First-principles data

[DFT (r2SCAN)] Pt3Al (space group Pm-3m), -1.6% biaxial strain in the (110) plane: V/N = 14.5 Å^3/atom
[hybrid DFT (HSE06)] Pt3Se (space group Cmcm), at 12 GPa (remark: doubtful: it relaxed to a cell whose proportions differ from the given one's by over 8%): V/N = 15.7 Å^3/atom
[hybrid DFT (HSE06)] Cu2UF6 (space group P321): V/N = 13.0 Å^3/atom
[DFT (r2SCAN)] ordered LuTe0.5S0.5 (space group R-3m): V/N = 23.2 Å^3/atom
[DFT-PBEsol] ordered In0.5Al1.5O3 (space group C2/m): V/N = 10.8 Å^3/atom
[PET-OMAD-S (machine-learned potential)] HfZr5N5 (space group C2/m): V/N = 12.8 Å^3/atom
[DFT (r2SCAN)] MgYCu2 (space group P63/mmc), at 5 GPa: V/N = 17.5 Å^3/atom
[DFT (r2SCAN)] Pt2Pd3Si4 (space group P3m1), at 5 GPa: V/N = 15.6 Å^3/atom
[PET-OMat-S (machine-learned potential)] Lu2IrCrO8 (space group Cmmm): V/N = 12.4 Å^3/atom
[DFT-PBEsol] La6TiNbBi10 (space group P-31m): V/N = 28.6 Å^3/atom
[DFT-PBEsol] La4Hf2O (space group I4/mmm): V/N = 27.9 Å^3/atom
[r2SCAN+rVV10] MnGeSe4 (space group C2/m), spins alternating (010) planes: V/N = 22.0 Å^3/atom
[DFT-PBEsol] In2S2Te (space group Immm): V/N = 26.8 Å^3/atom
[GFN1-xTB (tight binding)] C6GeSi5 (space group P3m1): V/N = 11.9 Å^3/atom
[vdW-DF] ordered In0.2Ga0.8P0.4As0.6 (space group Imm2): V/N = 25.3 Å^3/atom
[DFT (r2SCAN)] Mg8TiSi3Se16 (space group Pm): V/N = 23.6 Å^3/atom
[DFT-PBEsol] Ti3S5 (space group C2/c): V/N = 17.3 Å^3/atom
[DFT (LDA)] TlNa4Cl5 (space group Immm): V/N = 22.6 Å^3/atom
[DFT-PBEsol] Lu2Si2Se7 (space group C2/m): V/N = 26.8 Å^3/atom
[DFT-PBEsol] Cu3AgHf2S4Se2 (space group P1): V/N = 20.9 Å^3/atom
[DFT-PBEsol] CuSnBiSb (space group Pm): V/N = 30.2 Å^3/atom
[DFT (LDA)] wurtzite indium antimonide: V/N = 33.1 Å^3/atom [experimental value: InSb (F-43m): volume = 34.12 Å³/atom (diffraction)]
[MACE-MPA-0 (machine-learned potential)] Lu6Al2O (space group Fm-3m): V/N = 22.6 Å^3/atom
[hybrid DFT (HSE06)] BaAg2GeSSe3 (space group Cm): V/N = 26.3 Å^3/atom